compound; symmetry; system; experiment; method; remark; V/N [Å³/atom]
rubidium gold lithium selenide (Rb2AuLiSe2); C2/m; -; -; WC; -; 34.4
CaAlGaPo4; I222; -; -; PBEsol; -; 32.5
barium magnesium telluride (Ba4MgTe5); R-3m; -; -; r²SCAN+D3(BJ); -; 39.4
K3RbAg2Bi2; Pm; -; -; PET-OMat-S (machine-learned potential); -; 38.5
zirconium tantalum carbide (ZrTaC); R3m; -; -; LDA; -; 14.8
Al4AsSbBi2; P2/m; -; -; HSEsol; -; 22.7
Ir-Au-Zn compound Ir2AuZn3; Cmmm; -; -; LDA; -; 13.6
ordered Hg0.5Mg0.5Se; P3m1; -; -; PBEsol; -; 27.5
KBe2BO3F2; R32; -; volume = 11.78 Å³/atom (diffraction); r2SCAN; -; 11.6
lanthanum silver oxide (LaAgO3); Ama2; -; -; revPBE0; -; 15.2
Ca2ZnAl6; C2/m; -; -; optPBE-vdW; -; 20.5
yttrium scandium nitride (YScN2); C2/m; -; -; r2SCAN; -; 13.1
ordered Sn1.5Ge1.5Pb; R3m; -; -; r2SCAN; -; 32.0
Co-Ni-Cu-Sn compound CoNiCuSn2; P3m1; +2% (11-20) biaxial strain; -; r2SCAN; -; 15.9
SnSiGe2; Fmm2; -; -; GFN1-xTB (tight binding); -; 26.7
FrRbLuInI6; F-43m; -; -; PET-MAD-S 1.6 (machine-learned potential); -; 48.6
Hf2Ti3VIn2C2; Fmmm; -; -; r²SCAN+SOC; -; 15.9
nickel carbide (Ni3C); R-3c; ε_[11-20] = -1%, uniaxial; -; r²SCAN+rVV10; -; 9.5
ZrV2C2; R-3m; -; -; r2SCAN; -; 11.8
chalcopyrite CuGaTe2; I-42d; -; -; r2SCAN; -; 27.3
AgZn2I5; P1; at 1.5 GPa; -; PBEsol; -; 31.8
Zr2O; P-3m1; -; -; r2SCAN; -; 16.1
ordered CaS0.2Se0.8; Immm; -; -; PBEsol; -; 24.7
copper niobium oxide (CuNb2O6); P-1; -; CuNb2O6 (Pbcn): volume = 11.26 Å³/atom (diffraction); r2SCAN; not the ground state; 12.4
Mg2HgZnTe2S2; Fmm2; -; -; MACE-MPA-0 (machine-learned potential); -; 28.6
Hf-Zr-Li-Zn compound HfZrLiZn; P4mm; -; -; optB88-vdW; -; 18.4
Cu3AsTe4; I-42m; ε_[100] = -2%, uniaxial; -; r2SCAN; -; 26.4
Ca4N2ClI; P-6m2; ε_[11-20] = -3%, uniaxial; -; HSE06; -; 20.6
Ru3Rh; Pmm2; -; -; PBEsol; -; 13.4
cesium sodium cadmium oxide (CsNaCdO2); C2/m; -; -; B3LYP; -; 19.9
platinum palladium selenide (PtPdSe4); C2/m; +1.5% (100) biaxial strain; -; r²SCAN+D3(BJ); -; 20.3
BaZnSbH; P3m1; -; -; MACE-MPA-0+D3(BJ) (machine-learned potential); -; 22.6